| Formula | Symmetry | System | Functional | Remark | Highest phonon wavenumber at q = 0 (without LO–TO splitting) [cm^-1] | measured |
|---|---|---|---|---|---|---|
| TlBiSe2 | R-3m | - | PET-OMAD-S (machine-learned potential) | without LO-TO splitting | 144 | - |
| L21 TiNi2Ga | - | - | PBEsol | without LO-TO splitting | 256 | - |
| rhombohedral aluminium carbide | R-3m | - | PBEsol | without LO-TO splitting | 858 | highest zone-centre phonon 864 cm⁻¹ (the highest of six Raman-active modes, at room temperature, by Raman spectroscopy, on a powder) |
| Hg2Ge | Fm-3m | - | PBEsol | without LO-TO splitting | 89 | - |
| cubic zinc sulphide | - | external pressure of 7.5 GPa | PBEsol | without LO-TO splitting | 318 | ZnS (F-43m) at ambient pressure: highest zone-centre phonon 277.5 cm⁻¹ (16 K, Raman scattering) |
| rutile stannic oxide | - | external pressure of 6 GPa | PBEsol | without LO-TO splitting | 770 | SnO2 (rutile, P42/mnm) at ambient pressure: highest zone-centre phonon 782 cm⁻¹ (single crystal, B2g) |
| L12 Pt3Sn | - | external pressure of 9 GPa | PBEsol | without LO-TO splitting | 194 | - |
| AlB2-type scandium diboride | P6/mmm | external pressure of 20 GPa | PBEsol | without LO-TO splitting | 869 | - |
| L10 AuCu | P4/mmm | - | PBEsol | without LO-TO splitting | 205 | - |
| zinc-blende gallium(III) arsenide | - | +2.4% strain along the [110] axis, no transverse cell relaxation | PBEsol | without LO-TO splitting | 259 | unstrained GaAs (F-43m): highest zone-centre phonon 269 cm⁻¹ (far-infrared ellipsometry) |
| cubic indium(III) phosphide | F-43m | +1% [111] uniaxial strain | LDA | without LO-TO splitting | 308 | unstrained InP (zincblende, F-43m): highest zone-centre phonon 308.2 cm⁻¹ (4.2 K, quoted from earlier work) |
| diamond cubic silicon | - | external pressure of 8 GPa | PBEsol | without LO-TO splitting | 548 | Si (diamond, Fd-3m) at ambient pressure: highest zone-centre phonon 521 cm⁻¹ (Raman scattering) |
| B2 ScZn | Pm-3m | - | PBEsol | without LO-TO splitting | 203 | - |
| D022 tantalum trialuminide | I4/mmm | - | PET-OMAD-S (machine-learned potential) | without LO-TO splitting | 339 | - |
| Al3SbAs2 | I-4m2 | - | vdW-DF-cx | without LO-TO splitting | 366 | - |
| dolomite-type CdMgC2O6 | R-3 | - | PET-OMAD-S (machine-learned potential) | without LO-TO splitting | 1404 | - |